r2SCAN+rVV10 gives Ba2YAlSe5 (space group Cmc2_1) a total magnetic moment per atom of 0.0 μB/atom.

DFT-PBEsol predicts that Sc3Co (space group Cmcm) has a volume of 19 Å^3/atom.

r2SCAN+U gives K5Mn3F12 (space group P4/m) an E_form of -3.0 eV per atom.

In experiments on Li2O2 (P63/mmc), the optical gap is 3.0 eV (powder, 295 K, UV/Vis diffuse reflectance). GW (G0W0 from HSE06) predicts that Li2O2 (space group P-62m) has a theoretical bandgap energy of 6.6 eV.

DFT (r2SCAN) predicts that Rb2CrHfO4 (space group P2/m) has a volume of 16 Å^3/atom.

r2SCAN+rVV10 predicts that ZrCl3 (space group P6_322) has a total magnetic moment per atom of 0.2 μB/atom.

r2SCAN+U predicts that BaNiF6 (space group R-3m) has a density of 4.78 g cm⁻³ and an E_compound − E_competing phases of -99 meV atom⁻¹.

r2SCAN+rVV10 predicts that LiHg2Br5 (space group Cm) has a total magnetic moment per atom of 0.0 μB/atom.

DFT-PBE predicts that BaB2O2F4 (space group C2) has an E_form of -3.1 eV per atom.

r2SCAN+rVV10 predicts that KPd3Te3 (space group Immm) has a density of 6.63 g cm⁻³, an atomization energy per atom of 3.54 eV per atom and an electronic density of states at the Fermi level N(E_F) of 0.688 per eV per atom.

DFT (r2SCAN) gives LaMnSi (space group P4/nmm) an E_form of -0.6 eV per atom.

GW (G0W0 from r2SCAN) predicts that Li2SiAs2 (space group Fdd2) (start: r²SCAN) has a theoretical bandgap energy of 2.5 eV.